Formula, Symmetry, System, experimental value, Theory, Result
C3H6N8, P-1, at 1 GPa, "C3H6N8 (P-1) at ambient pressure: volume = 8.57 Å³/atom (150 K, diffraction)", rVV10, volume per atom 8.1 Å3/atom
Nb3TiSi2Sn2, P-6m2, -, -, PBEsol, ΔH_f -0.31 eV per atom
rhombohedral AuZn5Ga4, R-3m, -, -, r2SCAN, volume per atom 16.1 Å3/atom
trigonal LaGaN2, P3121, -2.4% uniaxial strain along [0001], -, HSE06, calculated min. direct gap 4.057 eV; hole effective mass (harmonic mean over directions) 1.204 m₀; strain energy per atom 5.132 meV/atom; axial stress under uniaxial loading (tensile positive) -4.657 GPa